Simulation summary

With mBEEF, we obtain for Ca2IrRhGe4 (calcium iridium rhodium germanide) (Amm2, orthorhombic) a DOS within ~0.4 eV of EF of 0.407 states/eV per atom.

Calculations on the Li_i (q = 0) defect in Li2PdBr6 (lithium palladium bromide) (P-31m, trigonal) (27-atom cell, from the pure elements) with rVV10 yield an energy of formation of -2.60 eV.

With r2SCAN meta-GGA, we obtain for the monoclinic zinc molybdate(1 1 0) surface (7.2 Å film) an IP of 8.21 eV.

With HSE06 hybrid DFT, we obtain for GaAl3N4 (Cc) a theoretical width of the largest electronic gap close to EF of 4.489 eV and a theoretical gap between the highest occupied and lowest unoccupied levels of 4.489 eV. Experimentally, GaAl3N4 (alloy, P63mc) has a band gap of 5.2 eV (film, doped, 295 K, photoluminescence).